Simulation summary

tetragonal AsB2P (No. 122), -1.5% strain applied along the [110] axis by PBEsol => volume per atom 12.4 Å3/atom
wurtzite lithium chloride by r2SCAN => volume per atom 20.3 Å3/atom [observed: LiCl (Fm-3m): volume 17.00 Å³/atom (diffraction)]
LaNiBi (F-43m) by HSE06 => calculated electronic band gap 0.59 eV
Zn5SSe3Te (R3m) by B1WC => calculated lowest direct band-gap energy E_dir 1.270 eV
monoclinic Al2As2Ga2SeSn (No. 5) by PET-MAD-S 1.6 (machine-learned potential) => arithmetic mean of the Voigt and Reuss shear moduli 33.01 GPa, VRH-averaged elastic modulus E 82.82 GPa, maximum zone-centre vibrational frequency of the computational cell 348.4 cm^-1, formation energy referenced to the I-42m phases of Ga4SnAs2Se and Al4SnAs2Se 0.354 meV per atom, Poisson's ratio νH in the Hill approximation 0.254, longitudinal sound velocity vl (polycrystalline) 4.706 km s⁻¹
tetragonal Mg2STe (No. 122) by PET-OMat-S (machine-learned potential) => structural energy difference relative to the P3m1 form -34.20 meV per atom
hexagonal Ag5In (No. 187) by HSE06 => volume per atom 18.8 Å3/atom
orthorhombic Ca2GeMg2Si (No. 26) by r2SCAN => calculated lowest direct band-gap energy E_dir 0.215 eV
TaTi2N3 (R32) by MS-B86bl => electronic DOS in a window of about ±0.2 eV centered on the Fermi energy 0.764 states/eV per atom
hexagonal Cu2InPd3 (No. 187) by r2SCAN => electronic DOS in a window of about ±0.2 eV centered on the Fermi energy 0.919 states/eV per atom, intraband plasma frequency ωp (isotropic average) 5.116 eV, ab-plane unscreened plasma frequency 5.589 eV, intraband plasma frequency ωp (E ∥ c) 4.006 eV, direction-averaged resistivity scaling figure of merit (ρ0λ) 9.472 10⁻¹⁶ Ω m², bulk resistivity × MFP, basal plane 7.527 10⁻¹⁶ Ω m²
trigonal Al6GaInN8 (No. 156) by r2SCAN => softest optical mode frequency at q = 0 (negative if unstable) 64.41 cm^-1, direction-averaged lattice contribution to the thermal conductivity at 300 K 96.50 W/(m K), κL (⊥ c, 300 K) 129.7 W/(m K), directionally averaged lattice thermal conductivity at 300 K without isotope scattering 99.26 W/(m K)
La5YO9 (P3m1) by PBEsol (remark: without LO-TO splitting) => ω_max(Γ) 541 cm^-1
cubic GaMo6Pt (No. 200) by HSE06 => volume per atom 15.1 Å3/atom
hexagonal Ag3Ga2Sr (No. 191) by HSE06 => calculated electronic band gap 0.00 eV
trigonal HfSe2Te2Zr (No. 164), under biaxial strain of +1% in the (0001) plane, other dimensions fixed by r2SCAN+rVV10 => electronic DOS in a window of about ±0.2 eV centered on the Fermi energy 0.192 states/eV per atom
ZrAuSn2 (P4/mmm), on the lattice of ZrAuGe2 by r2SCAN => electronic DOS in a window of about ±0.2 eV centered on the Fermi energy 0.446 states/eV per atom
tetragonal CaCl2Cs2I2 (No. 139) by PET-OMat-S (machine-learned potential) => formation enthalpy -2.08 eV atom⁻¹
BeZnTeSe (Pmc21) by r2SCAN => average electron effective mass 0.32 mₑ
cubic GeSi4Sn3 (No. 215) by PBEsol => formation enthalpy 0.13 eV atom⁻¹
tetragonal Ag2AuMg3 (No. 123) by PBEsol => softest optical mode frequency at q = 0 (negative if unstable) 69.65 cm^-1, phonon-limited basal-plane resistivity at 300 K 4.931 μΩ·cm, phonon-limited electrical resistivity ρc at 300 K 5.339 μΩ·cm, electron-phonon coupling constant λ 0.267, 300 K electron mean free path 20.52 nm
orthorhombic BaCa2S3 (No. 71) by HSEsol => softest optical mode frequency at q = 0 (negative if unstable) 92.01 cm^-1
monoclinic GeSi3Ti2 (No. 5) by r2SCAN => electron-phonon coupling constant λ 0.313, 300 K electron mean free path 11.23 nm
AlSiCN (P3m1) by evGW0@r2SCAN => calculated lowest direct band-gap energy E_dir 6.025 eV
monoclinic Al2In2SSe3 (No. 8) by rVV10 => hole effective mass (harmonic mean over directions) 0.261 mₑ, arithmetic mean of the Voigt and Reuss shear moduli 15.58 GPa, VRH-averaged elastic modulus E 39.73 GPa, maximum zone-centre vibrational frequency of the computational cell 362.7 cm^-1, Poisson's ratio νH in the Hill approximation 0.275